Calculated properties

According to LDA, BaCuTeF [P4/nmm, no. 129] has a volume of 21.2 Å^3/atom.
According to GW (G0W0@PBE), Hg$_2$ClI [I4mm, no. 107] has a theoretical electronic band gap of 2.82 eV.
At the SevenNet-l3i5 (machine-learned potential) level, Mn$_3$Ni$_3$BiP$_2$ [P$\bar{6}$, no. 174] shows a single-crystal elastic constant C44 of 32.31 GPa.
According to PBE, SrNi$_2$As$_2$ [I4/mmm, no. 139] has a D$_{calc}$ of 6.408 g/cm^3, a mean distance to the closest neighbouring atom of 2.561 Å, a cell parameter a of 4.155 Å, a cell parameter along the c axis of 10.65 Å and a mean bond length between the Sr site and its 16 nearest neighbours of 3.341 Å. Measurements on it find a = 4.137, c = 10.188 Å (ThCr2Si2-type tetragonal, single crystal, 124 K, single-crystal x-ray diffraction).
At the PBEsol level, ScMn$_2$AlAs [I4mm, no. 107] (spins ferromagnetic) shows a density of states N(E) averaged over approximately E$_F$ ± 0.4 eV of 0.678 states/eV per atom, a spin polarisation near the Fermi level of -0.81 % and a maximum site-projected spin moment of 2.092 Bohr magnetons.
At the PBEsol level, Cd$_3$SeTe$_2$ [P3m1, no. 156] shows a D$_{calc}$ of 5.792 g/cm^3, a mean distance to the closest neighbouring atom of 2.720 Å, a cell parameter a of 4.495 Å, a cell parameter along the c axis of 22.00 Å and a mean bond length between the Cd site and its 4 nearest neighbours of 2.754 Å.
According to Stillinger-Weber (force field), CdZn3S2Te2 [Cmm2] (+1% biaxial strain in the (010) plane) has a strain energy of 1.977 meV/atom and a mean in-plane normal stress in the tension-positive convention of 1.239 GPa.
According to r2SCAN, half-Heusler yttrium palladium bismuthide has a G$_{VRH}$ of 41.71 GPa, a modulus of elasticity (Hill average) of 107.8 GPa, a single-crystal elastic constant C11 of 138.8 GPa, a single-crystal elastic constant C12 of 60.27 GPa and a single-crystal elastic constant C44 of 43.41 GPa.
At the LDA level, α-GaPO4 [P3121] (-1.2% biaxial strain in the (0001) plane) shows a theoretical minimum vertical band gap of 4.370 eV. In experiments on unstrained GaPO4 (P3121), the band gap is 7.1 eV.
At the PBEsol level, anatase-type tin dioxide (+2.4% biaxial strain in the (001) plane) (remark: without LO-TO splitting) shows a highest optical phonon frequency at Γ of 663 1/cm. Measurements on unstrained SnO2 (rutile (cassiterite), P42/mnm) find a highest zone-centre phonon of 773 cm⁻¹ (Raman).
According to LDA, Li$_2$ScTa [Pmm2, no. 25] (+1.5% uniaxial strain along [100]) has a cell parameter a of 2.758 Å, a b-axis lattice constant of 5.230 Å, a cell parameter along the c axis of 4.961 Å, a D$_{calc}$ of 5.563 g/cm^3, a mean distance to the closest neighbouring atom of 2.720 Å and a min. Ta–1NN distance of 2.758 Å.
At the rev-vdW-DF2 level, Re2SeTe3 [P3m1] (at 6 GPa) shows a density of states N(E) averaged over approximately E$_F$ ± 0.2 eV of 0.679 states/eV per atom.
According to PBEsol, TiMoRuCo [Pmmm, no. 47] (on the lattice of WMoRuCo) has a total magnetic moment per atom of 0.00 μB per atom.
At the PBE level, B2S2Te [I41md] (at 1.5 GPa) shows a volume change of -2.114 %.
At the GFN1-xTB (tight binding) level, GeSi$_4$C$_5$ [I$\bar{4}$m2, no. 119] shows a single-crystal elastic constant C33 of 319.6 GPa and a single-crystal elastic constant C44 of 167.4 GPa.
At the LAK level, BiPSe$_4$ [Cmcm, no. 63] shows a theoretical minimum vertical band gap of 0.892 eV.